PBEsol predicts that Ga<sub>2</sub>LiMg<sub>2</sub> (R-3m) has a volumetric mass density of 3.55 g/cm^3 and a density of states at the Fermi energy of 0.41 per eV per atom.
r²SCAN+rVV10 predicts that aluminium thiophosphate (AlPS<sub>4</sub>) (P222) has a ΔH<sub>f</sub> of -0.67 eV/atom.
r²SCAN predicts that MoN<sub>3</sub>Rb<sub>3</sub> (Cmcm) has a magnetic moment of 0.00 μ_B/atom.
HSE06 predicts that Br<sub>6</sub>CsIZr (P-1) has a calculated direct band gap of 2.55 eV.
at 0 K, r²SCAN gives aluminium orthovanadate (AlVO<sub>4</sub>) (I-4) a largest component of the clamped Pockels tensor of 2.76 pm/V, a n³r^S in the optimum orientation of 10.8 pm/V and a maximum clamped n³r/ε (ε along the applied field) of 2.41 pm/V.
isotropic Eliashberg theory in PBEsol gives AlLa<sub>2</sub> (I4/mcm) a superconducting transition temperature from isotropic Eliashberg theory of 5.6 K.
r²SCAN gives AlGePd (F-43m) a magnetic moment of 0.00 μ_B/atom.
Boltzmann equation in PET-MAD, on a structure that the potential relaxed and DFT didn't gives KLaSn (F-43m) (temperature: 300, grain: 50) a direction-averaged lattice thermal conductivity at 300 K from the phonon BTE with a machine-learning interatomic potential of 2.01 W/(m·K), a largest eigenvalue of the κ<sub>l</sub> tensor at 300 K (MLIP + BTE) of 2.01 W/(m·K), a MLIP-BTE phonon thermal conductivity at 300 K, minimised over all directions of 2.01 W/(m·K), a ratio of largest to smallest principal lattice thermal conductivity at 300 K from the phonon Boltzmann equation with a machine-learnt potential of 1.00, a κ<sub>L</sub>,avg (300 K, isotopically pure, BTE, MLIP) of 2.03 W/(m·K) and a mean ratio of phonon linewidth to phonon frequency at 300 K from the Boltzmann equation with MLIP force constants of 2.1 %.
r²SCAN predicts that ordered Ga<sub>0.5</sub>Al<sub>1.5</sub>O<sub>3</sub> (R3) has a volumetric mass density of 4.67 g/cm^3, a decomposition energy (negative if stable) of 10 meV atom⁻¹ and an energy of cohesion of 6.06 eV/atom.
DD-r²SCANH with spin-orbit coupling gives La3Ga5SnO14 (P321) a calculated band gap of 6.38 eV. Experimentally, it has a band gap of 4.6 eV (langasite family).
r²SCAN predicts that FH<sub>3</sub>O<sub>7</sub>Sc<sub>4</sub> (Cm) has a ΔH<sub>f</sub> of -3.04 eV/atom.
r²SCAN+rVV10 predicts that F<sub>4</sub>N<sub>2</sub>SrTh<sub>2</sub> (I4/mmm) has a volumetric mass density of 7.62 g/cm^3, a decomposition energy (negative if stable) of 8 meV atom⁻¹ and an energy of cohesion of 6.63 eV/atom.
r²SCAN predicts that O<sub>6</sub>Sb<sub>2</sub>W (Pc) (gap: HSE06, wavelength: 1310, thickness: 500) has a calculated Kane parameter E<sub>p</sub> for the transition across the lowest direct bandgap of 0.01 eV.
optB86b-vdW predicts that CsTaTe3 (cesium tantalum telluride) (P63/mmc) has a magnetic moment of 0.00 μ_B/atom.
r²SCAN gives AsTeI (P3m1) a conduction-band effective mass of 0.53 m_0.
r²SCAN+rVV10 predicts that CCa<sub>2</sub>N<sub>3</sub>Ni (Pmmm) has a volumetric mass density of 3.33 g/cm^3, an energy of cohesion of 5.33 eV/atom and a density of states at the Fermi energy of 0.19 per eV per atom.
r²SCAN+rVV10 gives Cs<sub>2</sub>Cu<sub>2</sub>SnTe<sub>4</sub> (C222) a ΔH<sub>f</sub> of -0.55 eV/atom.
HSE06 gives SrSiN2 (P21/c) a calculated band gap of 4.07 eV. In experiments on SrSiN2 (P21/c), the band gap is 4.2 eV (powder, diffuse reflectance).
r²SCAN predicts that N<sub>2</sub>ScTi (R-3m) has a volumetric mass density of 4.85 g/cm^3, a decomposition energy (negative if stable) of -2 meV atom⁻¹ and a density of states at the Fermi energy of 0.33 per eV per atom.
phonons alone in r²SCAN, at 300 K gives BaIn2 (Imma) a r2SCAN electron mean free path at 300 K of 15.1 nm.
r²SCAN+rVV10 gives lead uranate (PbUO<sub>4</sub>) (R-3m) a frequency of the softest optical mode at the Brillouin-zone center of 72 cm⁻¹, a wavenumber of the highest vibrational mode at the Brillouin zone center with TO–LO splitting of 698 cm⁻¹ and an average frequency ω<sub>avg</sub> of the polar lattice vibrations of 126 cm⁻¹.
HSE06 gives lead(II) tellurite (PbTeO<sub>3</sub>) (P2<sub>1</sub>/m) a calculated direct band gap of 3.20 eV.
r²SCAN+rVV10 gives ClISn (Pnma) a volumetric mass density of 4.93 g/cm^3 and an energy of cohesion of 2.97 eV/atom.
r²SCAN predicts that B<sub>2</sub>GeH<sub>2</sub>O<sub>5</sub> (Cm) has a mean atomic volume of 9.2 Å³ per atom.